Calculated properties

crystal & space group & case & functional & cell volume per atom [Å3/atom] & observed \\
\hline
CaZrSi₂ & No. 38 & - & DFT-r2SCAN & 20 & - \\
CoPdCu & No. 164 & - & MACE-MPA-0 (machine-learned potential) & 13 & - \\
PbTiS₃ & No. 221 & at 1.5 GPa & DFT-PBEsol & 20 & - \\
ordered GaSb₀.₅As₀.₅ & No. 115 & +1.5% biaxial strain in the (100) plane & MACE-MPA-0 (machine-learned potential) & 27 & - \\
monoclinic gallia & - & -1.5% biaxial strain in the (010) plane & GFN1-xTB (tight binding) & 11 & unstrained Ga2O3 (C2/m): volume = 10.44 Å³/atom (273 K, diffraction) \\
ordered Zr₀.₅Ti₀.₅Se₂ & No. 115 & at 0.5 GPa & DFT-r2SCAN & 23 & Zr0.5Ti0.5Se2 (P2/m) at ambient pressure: volume = 23.13 Å³/atom (diffraction) \\
β-trisilicon tetranitride & No. 176 & at 4 GPa & non-SCC DFTB (tight binding) & 10 & Si3N4 (P63/m) at ambient pressure: volume = 10.39 Å³/atom (200 K, diffraction) \\
CsCl-type CoFe & - & -3% biaxial strain in the (001) plane & EAM (force field) & 11 & unstrained CoFe (Pm-3m): volume = 11.66 Å³/atom (diffraction) \\
Hf2CN & P4/mmm & - & revTPSS & 12 & - \\
ordered HgSe₀.₅Te₀.₅ & No. 156 & - & DFT-PBE & 34 & - \\
MgGa₂GeN₄ & No. 25 & +2% biaxial strain in the (001) plane & PBEsol+D3 & 12 & - \\
HfFeSe & F-43m & -1.2% uniaxial strain along [111] & DFT-PBE & 16 & - \\
TiO2 & P3121 & - & GFN1-xTB (tight binding) & 17 & TiO2 (P42/mnm): volume = 10.40 Å³/atom (diffraction) \\
zinc germanium dinitride & No. 187 & at 1 GPa & vdW-DF-cx & 12 & ZnGeN2 (Pna21) at ambient pressure: volume = 11.40 Å³/atom (diffraction) \\
ordered K₀.₅Li₀.₅NbO₃ & No. 155 & - & DFT-PBEsol & 12 & - \\
Ti₂CuAl & No. 65 & at 4 GPa & MACE-MPA-0 (machine-learned potential) & 15 & - \\
ordered ZnS₀.₂₅Se₀.₅Te₀.₂₅ & No. 156 & - & DFT-PBE & 24 & - \\
ordered Hf₁.₅Ti₀.₅N & No. 9 & - & DFT-PBE & 15 & - \\
YScAl₂O₆ & No. 121 & - & MACE-MPA-0 (machine-learned potential) & 10 & - \\
In₆Se₇ & No. 11 & -1.6% uniaxial strain along [010] & DFT-PBEsol & 25 & unstrained In6Se7 (P21): volume = 25.55 Å³/atom (diffraction) \\
Cu & Fm-3m & - & PET-OMat-S (machine-learned potential) & 12 & volume = 11.83 Å³/atom (diffraction) \\
In₂Al₅ & No. 166 & +2.4% uniaxial strain along [11-20] & DFT-PBE & 20 & - \\
B2 MgSc & No. 221 & +2% uniaxial strain along [110] & DFT-r2SCAN & 24 & - \\
HfZrSnTe₆ & No. 156 & - & PBE+D3(BJ) & 29 & - \\
strontium zirconium oxide & No. 62 & -3% uniaxial strain along [010] & PET-OMat-S+D3(BJ) (machine-learned potential) & 14 & unstrained SrZrO3 (Pnma): volume = 13.79 Å³/atom (diffraction) \\
ZrSi5N8 & Pm & - & GFN1-xTB (tight binding) & 12 & - \\
RuCu₂Co₂ & No. 139 & - & DFT-PBE & 12 & - \\
ordered PbS₀.₅Se₀.₅ & No. 166 & - & DFT-r2SCAN & 28 & - \\
Cs₄HfSnCl₁₂ & No. 166 & +3% biaxial strain in the (10-10) plane & DFT (LDA) & 29 & - \\
oldhamite (calcium sulphide) & - & - & DFT-r2SCAN & 23 & volume = 23.03 Å³/atom (diffraction) \\
NiAs-type PtPb & - & - & DFT-r2SCAN & 22 & volume = 21.49 Å³/atom (diffraction) \\
ordered In₀.₂₅Ga₀.₆₂₅Al₀.₁₂₅N & No. 8 & - & DFT-PBEsol & 12 & - \\